DFT-PBE gives C₅Ge₂Sn₅ (space group P3m1) (remark: doubtful: it includes the strain energy of another functional's geometry) a ΔHf of 1.20 eV/atom. SevenNet-l3i5 (machine-learned potential) predicts that C₃Si₃SnTi (space group P3m1) (remark: doubtful: it includes the strain energy of another functional's geometry) has a ΔHf of 0.07 eV/atom. DFT-r2SCAN predicts that Al₅As₃PSb (space group Cm) has a ΔHf of -0.55 eV/atom. Experiment gives YTaO4 (P2/c) a formation enthalpy of -2067 kJ/mol (M' monoclinic, powder, 298 K, oxide melt solution calorimetry with literature oxide enthalpies). MACE-MPA-0 (machine-learned potential) gives M'-yttrium tantalate (space group P2/c) (P2/c before relaxation) a ΔHf of -3.43 eV/atom.